Calculated properties

crystal & space group & method & remark & result & experiment \\
\hline
β-tellurium trioxide & - & hybrid DFT (HSE06) & - & theoretical direct band gap 2.95 eV & - \\
pentacalcium trialuminate & Cmc2$_{1}$ & hybrid DFT (HSE06) & - & theoretical direct band gap 6.00 eV & - \\
rubidium strontium fluoride & R3c & hybrid DFT (HSE06) & - & theoretical direct band gap 8.32 eV; theoretical band gap including spin-orbit coupling 8.26 eV & - \\
SnPr$_{2}$Si$_{2}$Se$_{8}$ & Cc & hybrid DFT (HSE06) & 4f levels left out & theoretical direct band gap 2.37 eV; theoretical band gap including spin-orbit coupling 2.27 eV & - \\
ferric selenite & P6$_{3}$/m & hybrid DFT (HSE06) & - & theoretical direct band gap 3.68 eV; mass density 3.96 g/cm3; decomposition energy ΔE$_{d}$ (compound minus competing phases) -27 meV per atom & - \\
zinc cyanamide & I$\bar{4}$2d & hybrid DFT (HSE06) & - & theoretical direct band gap 5.30 eV & - \\
AlLi$_{5}$H$_{8}$ & Cmmm & hybrid DFT (HSE06) & - & theoretical direct band gap 4.94 eV & - \\
potassium aluminum hydride & P4/mmm & hybrid DFT (HSE06) & - & theoretical direct band gap 3.87 eV & - \\
magnesium thioaluminate & I$\bar{4}$ & hybrid DFT (HSE06) & - & theoretical direct band gap 4.52 eV & MgAl2S4 (Pnma): optical gap 4.33 eV (at 13 K, by optical absorption, on a single crystal) \\
CaNaP & P$\bar{6}$2m & hybrid DFT (HSE06) & - & theoretical direct band gap 2.05 eV & - \\
Mg$_{3}$K$_{2}$F$_{8}$ & C2/m & hybrid DFT (HSE06) & - & theoretical direct band gap 8.84 eV & - \\
beta-yttrium pyrosilicate & - & hybrid DFT (HSE06) & - & theoretical direct band gap 6.62 eV & - \\